Calculated properties

With HSE06@PBE, we obtain for a nanosheet of Br1 N1 Sn2 an E_vac − E_VBM of 5.67 eV.
With DFT (LDA), we obtain for InAg3O2 (Cmme) a calculated energy gap of 0.00 eV.
Calculations on NdAuPb (P-3m1) with r²SCAN+D3(BJ) (remark: doubtful: it includes the strain energy of another functional's geometry) yield a formation enthalpy of -0.67 eV/atom.
With DFT (PBE), we obtain for hafnium(IV) oxide (Pbca, no. 61) (ε_biax = +2.4% in the (001) plane) a largest Hf–ligand distance in the first coordination shell of 2.267 Å and a strain perpendicular to the (001) plane of -1.576 %.
With PBE+U, we obtain for F12 Fe3 Sb1 (Im-3m, no. 229) a formation enthalpy of -2.63 eV/atom.
Calculations on B20 RuGe (P213) with DFT (PBE) yield a bulk elastic modulus of 173 GPa.
With PW91, we obtain for O4 Si1 Sn1 (C2/m, no. 12) (remark: doubtful) a hole effective mass (harmonic mean over directions) of 3.403 m_0.
Calculations on Al1 Cu2 Ga1 O4 (P-3m1, no. 164) (ε_biax = +2% in the (0001) plane) with DFT (PBE) yield a strain-induced change in total energy of 7.561 meV atom⁻¹ and a mean in-plane stress (negative in compression) of 5.358 GPa.
With DFT (PBEsol), we obtain for Hf1 N3 V1 Zr1 (I4mm, no. 107) a density of states N(E) averaged over approximately E_F ± 0.2 eV of 0.509 states/eV per atom, a spin polarization near E_F of 28.03 %, an isotropically averaged Drude plasma energy of 5.890 eV, a basal-plane Drude plasma energy ħω_p of 6.947 eV, a bare c-axis plasma frequency ω_p,c of 2.745 eV and an orientation-averaged ρλ product of 8.549 10⁻¹⁶ Ω m².
Calculations on zincblende magnesium monosulfide with GW (G₀W₀@PBE) yield a calculated smallest direct gap of 5.006 eV.
With DFT (PBE), we obtain for Ir1 Pt1 (P-3m1, no. 164) a density of states N(E) averaged over approximately E_F ± 0.2 eV of 1.490 states/eV per atom.
Calculations on Al1 Cl6 Cs2 Na1 (Fm-3m, no. 225) with DFT (PBEsol) (remark: without LO-TO splitting) yield a maximum zone-center phonon frequency (no LO-TO splitting) of 336 cm^-1.
With DFT (PBE), we obtain for hexagonal lanthanum sesquioxide (remark: doubtful) an effective mass of electrons of 1.53 m_0.
Calculations on Cd1 Mg1 O3 Zn1 (P3m1, no. 156) (uniaxial strain ε = +1.5% along [1-100]) with PBE0 yield a calculated energy gap of 3.17 eV.
Calculations on Cd1 Si1 Zn1 (Fmmm, no. 69) (same cell size and shape as CuCdSi) with DFT (PBEsol) yield a mean nearest-neighbor separation of 2.552 Å and an avg. NN distance at the Zn site (10 neighbors) of 2.637 Å.
With DFT (PBEsol), we obtain for Al2 In3 N6 Sc1 (P31m, no. 157) a hole effective mass (harmonic mean over directions) of 0.554 m_0.
With rev-vdW-DF2, we obtain for C4 Ge1 Pb5 (R3m, no. 160) a density of states N(E) averaged over approximately E_F ± 0.2 eV of 0.349 states/eV per atom.
With DFT (r2SCAN), we obtain for RuCoAl2 (P4/mmm) (-2.4% biaxial strain in the (001) plane, other dimensions held) a mean nearest-neighbor separation of 2.464 Å, a shortest Ru–neighbor distance in the first coordination shell of 2.516 Å and a largest Ru–ligand distance in the first coordination shell of 2.516 Å.
Calculations on Ti2CO6 (C222) with hybrid DFT (HSE06) yield a calculated smallest direct gap of 4.716 eV.
With DFT (r2SCAN), we obtain for Hg1 Se1 Te1 Zn1 (P3m1, no. 156) (same cell size and shape as HgZnSTe) a mean nearest-neighbor separation of 2.550 Å and an avg. NN distance at the Se site (4 neighbors) of 2.528 Å.
Calculations on rock-salt ScN (Fm-3m) with DFT (LDA) yield a density of states N(E) averaged over approximately E_F ± 0.2 eV of 0.036 states/eV per atom.
Calculations on H6 Na3 O7 Ta1 (R3, no. 146) (ε_biax = +2.4% in the (0001) plane) with PET-MAD-S 1.6+D3(BJ) (machine-learned potential) yield a strain-induced change in total energy of 2.760 meV atom⁻¹ and a mean in-plane stress (negative in compression) of 1.881 GPa.
With DFT (LDA), we obtain for MgZn2O3 (P3m1) a calculated energy gap of 1.35 eV. Measurements on MgZn2O3 (alloy, P63mc) find a band gap of 3.99 eV (film, optical transmission).
Calculations on Cr4ZnSiC2 (P-6m2) with DFT (LDA) (remark: doubtful: it includes the strain energy of another functional's geometry) yield a formation enthalpy of -0.16 eV/atom.
With DFT (PBEsol), we obtain for Nb1 O5 Ta1 (P1, no. 1) (ordered, space group P1, 67% unlike pairs) a formation enthalpy of -2.83 eV/atom.
With RPBE+D3, we obtain for Ca1 Cu1 Mg1 O3 (Imm2, no. 44) a density of states N(E) averaged over approximately E_F ± 0.2 eV of 0.119 states/eV per atom.
With PET-OMAD-S (machine-learned potential), we obtain for purple plague (AuAl2) (Fm-3m) an atomic volume of 18.0 Å^3/atom. In the lab, it shows a volume of 18.00 Å³/atom (diffraction).
Calculations on La2GaAlO6 (P4/mmm) with WC yield a calculated smallest direct gap of 3.551 eV.
Calculations on Mn3 Ni2 Si1 (Fd-3m, no. 227) with DFT (PBEsol) yield a magnetization M of 1.79 μB/atom.
With DFT (LDA), we obtain for Al1 Ga3 N4 (P-43m, no. 215) (ε_biax = +3% in the (110) plane) a density of 5.329 g cm⁻³, a mean nearest-neighbor separation of 1.924 Å, a shortest Ga–neighbor distance in the first coordination shell of 1.947 Å, a largest Ga–ligand distance in the first coordination shell of 1.977 Å and a strain perpendicular to the (110) plane of -1.477 %.
With PBE+D3(BJ), we obtain for sulphotsumoite (Bi3Te2S) (ε_biax = -0.8% in the (0001) plane) a unit cell dimension a of 4.286 Å, a length of lattice vector c of 23.42 Å, a density of 8.150 g cm⁻³, a mean nearest-neighbor separation of 2.986 Å, a shortest Bi–neighbor distance in the first coordination shell of 2.774 Å and a largest Bi–ligand distance in the first coordination shell of 3.210 Å. In the lab, unstrained Bi3Te2S (sulphotsumoite, P-3m1) shows a = 4.316, c = 23.43 Å and a density of 8.03 g/cm³ (from X-ray cell).
With PET-MAD-S 1.6 (machine-learned potential), we obtain for Ca1 O12 Pb1 Sb4 (P-31m, no. 162) (uniaxial strain ε = -2% along [1-100]) an atomic volume of 14.1 Å^3/atom.